| compound | space group | system | theory | volume [Å³ per atom] | observed |
|---|---|---|---|---|---|
| BaSrNb2O6 | P4/mmm | - | SevenNet-0 (machine-learned potential) | 14.0 | - |
| Zr₅Al₂C₃ | No. 166 | - | DFT (PBEsol) | 16.2 | - |
| ordered Nb₀.₅Ta₀.₅VSi₂ | No. 47 | - | DFT (PBEsol) | 14.1 | - |
| MgCd₂Te₃ | No. 156 | - | r²SCAN+D4 | 34.3 | - |
| BaZnOS | No. 63 | - | DFT (r2SCAN) | 19.5 | volume = 19.47 Å³/atom (240 K, diffraction) |
| ordered AlP₀.₅Sb₀.₅ | No. 160 | pressurized to 2 GPa | PBE+D3 | 24.1 | - |
| ordered Sc₀.₇₅Al₀.₂₅N | No. 65 | - | DFT (LDA) | 10.2 | - |
| ZrNb₃WC₅ | No. 160 | - | DFT (PBEsol) | 11.1 | - |